As measured, NaBiS2 (alloy, Fm-3m) has a band gap of 1.4 eV (nanostructure, optical absorption).
Task: estimate the HSE06+D3 result for sodium bismuth sulfide in Fdd2.
Answer: calculated smallest direct gap 1.62 eV, density ρ 5.47 g/cm3 and energy above the lowest-energy combination of other phases 13 meV/atom

Task: estimate the r2SCAN result for LaGdO₂Cl₂ in P4mm.
Answer: density ρ 5.95 g/cm3, energy above the lowest-energy combination of other phases 13 meV/atom and cohesive energy 6.14 eV atom⁻¹

Q: What does r2SCAN+rVV10 give for RaBaI₃ in Cmc2₁?
A: The formation energy per atom is -1.86 eV atom⁻¹.

Q: What does HSEsol give for RbAlSe₂ in C2/c?
A: The calculated band gap Eg is 3.50 eV.

Q: What does r2SCAN give for WFeCo₄Ga₂ in I4₁/amd?
A: The formation energy per atom is -0.15 eV atom⁻¹.

Task: estimate the r2SCAN result for KNi₄Al₂As₂ in P4/mmm.
Answer: magnetic moment per atom 0.00 Bohr magnetons per atom

Task: estimate the r2SCAN result for Ni₃PdZn₂B₂ in Cm (non-spin-polarized).
Answer: formation energy per atom -0.26 eV atom⁻¹

Task: estimate the r2SCAN result for ZnZrTa₂O₈ in P2.
Answer: r2SCAN high-frequency relative permittivity 4.77

Task: estimate the r2SCAN result for RaCeO₃ in Imma.
Answer: magnetic moment per atom 0.00 Bohr magnetons per atom

Task: estimate the HSE06 result for Y3AgGeS7 in P63.
Answer: atomic volume 20.8 Å3/atom

In the lab, HgS (cinnabar, P3121) shows a bulk modulus of 19.4 GPa (diamond-anvil powder XRD).
Task: estimate the r2SCAN+rVV10 result for beta-HgS in F-43m.
Answer: bulk modulus K 62 GPa

Task: estimate the HSE06 result for Li₂Hf₃O₇ in P1̄.
Answer: calculated smallest direct gap 5.98 eV, calculated energy gap including spin-orbit interaction 5.90 eV, density ρ 7.74 g/cm3 and energy above the lowest-energy combination of other phases 104 meV/atom

Q: What does r2SCAN+U give for NaMoO2 in P-1?
A: The density ρ is 5.93 g/cm3.

Task: estimate the r2SCAN result for BaRh₃As₂ in P6/mmm.
Answer: atomic volume 18.5 Å3/atom

Q: What does r2SCAN give for KNiSe in Pnma?
A: The density ρ is 3.97 g/cm3, the energy above the lowest-energy combination of other phases is 99 meV/atom, the cohesive energy is 3.38 eV atom⁻¹ and the total DOS at the Fermi energy is 0.40 per eV per atom.

Task: estimate the r2SCAN+rVV10 result for CuVO3 in Pnma.
Answer: magnetic moment per atom 0.00 Bohr magnetons per atom